Simulation summary

DFT (r2SCAN) run on Li4CaZnFe4O10 (P1) finished: ρ = 3.70 g/cm^3, cohesive energy = 4.83 eV atom⁻¹
HSE06+D3 run on alpha-Hg3S2Cl2 (I213) finished: formation energy per atom = -0.54 eV atom⁻¹
DFT (r2SCAN) run on Ru8B7P (Amm2) finished: formation energy per atom = -0.36 eV atom⁻¹
DFT (r2SCAN) run on ReWLi2O6 (R3) finished: magnetic moment = 0.00 μ_B/atom
DFT-PBE run on FeSc6Sb (P21/m) finished: cell volume per atom = 22.8 Å^3/atom
DFT (r2SCAN) run on Pb5Tl2Pd (I4/m) finished: cell volume per atom = 28.9 Å^3/atom
r2SCAN+rVV10 run on PtO2 (P-31m), no spin finished: calculated VBM–CBM gap = 0.36 eV; vs measured: PtO2 (P-3m1): band gap 1.8 eV (nanostructure, quoted from Jin et al.)
DFT (r2SCAN) run on CrMnCsTe2 (Cccm) finished: calculated minimum direct energy gap = 1.28 eV
DFT (r2SCAN) run on OsNaGe4 (I4/mcm), spin-unpolarized finished: G-modulus = 42 GPa, Young's modulus of elasticity = 100 GPa
hybrid DFT (HSE06) run on Zn3SeO6 (R3) finished: calculated VBM–CBM gap = 2.80 eV
r2SCAN+U run on MnNdO3 (Pnma) (remark: 4f moments left out) finished: magnetic moment = 0.80 μ_B/atom
hybrid DFT (HSE06) run on TiHfLiO4 (Imma) finished: calculated VBM–CBM gap = 1.78 eV
r2SCAN+rVV10 run on Hf3Ni3Sb4 (R3m) finished: magnetic moment = 0.00 μ_B/atom
DFT-PBE run on Be2NiCo (P4/mmm) finished: ρ = 6.42 g/cm^3, energy above the lowest-energy combination of other phases = -26 meV/atom, cohesive energy = 4.72 eV atom⁻¹, DOS at E_F = 0.53 per eV per atom
DFT (r2SCAN) run on Nb5TcSi2 (I4/mcm) finished: cell volume per atom = 16.6 Å^3/atom
r2SCAN+D4 run on BiXeF9 (P1) finished: ρ = 4.84 g/cm^3, energy above the lowest-energy combination of other phases = 56 meV/atom; vs measured: BiXeF9 (P-1): density 4.69 g/cm³ (single crystal, calculated from X-ray cell, X-ray diffraction)
DFT-PBE run on Os2CeSi2 (I4/mmm) finished: G-modulus = 83 GPa, Young's modulus of elasticity = 213 GPa
DFT-PBE run on L21 SnMnNi2 finished: formation energy per atom = -0.14 eV atom⁻¹; vs measured: formation enthalpy -118.8 kJ/mol (298 K, direct reaction calorimetry)
the Hubbard-I limit (on PBEsol, with multiplets scaled to measurement) run on LuDyS3 (R32) finished: Hubbard-I f-ion valence = 3, Hubbard-I charge-transfer energy Δ_CT (filled bands → f shell) = 3.7 eV
DFT (r2SCAN) run on CrFeS2 (P-3m1) finished: formation energy per atom = -0.71 eV atom⁻¹
DFT (r2SCAN) run on AlScTh (I4/mmm) finished: ρ = 6.47 g/cm^3, cohesive energy = 4.77 eV atom⁻¹, DOS at E_F = 0.96 per eV per atom
DFT (r2SCAN) run on RbTa(PO4)2 (R-3) finished: cell volume per atom = 15.5 Å^3/atom
HSEsol run on AlCdGeN3 (Cc) finished: calculated minimum direct energy gap = 2.80 eV, energy above the lowest-energy combination of other phases = 74 meV/atom
DFT (r2SCAN) run on CuAlPN3 (C2221) finished: ε_elec from r2SCAN = 5.42
r2SCANh run on Ag2F5 (C2/m) finished: magnetic moment = 0.00 μ_B/atom
DFT-PBE run on Ba3As2 (P4/mbm) finished: magnetic moment = 0.00 μ_B/atom
DFT (r2SCAN) run on FeBi2LiS5 (C2/m) finished: magnetic moment = 0.00 μ_B/atom
DFT-PBE run on Ca3Al2Ge2 (Immm) finished: magnetic moment = 0.00 μ_B/atom
DFT (r2SCAN) run on Ga3OsGd (Pm-3m) finished: formation energy per atom = -0.51 eV atom⁻¹
r2SCAN+rVV10 run on Bi2IBr (C2/m) finished: formation energy per atom = -0.42 eV atom⁻¹
DFT-PBE run on Mn2VSiB4 (Pmmm) finished: ρ = 5.71 g/cm^3, energy above the lowest-energy combination of other phases = 60 meV/atom, cohesive energy = 5.84 eV atom⁻¹, DOS at E_F = 0.39 per eV per atom
DFT-PBEsol run on TaLaO4 (Cmc21) finished: formation energy per atom = -3.29 eV atom⁻¹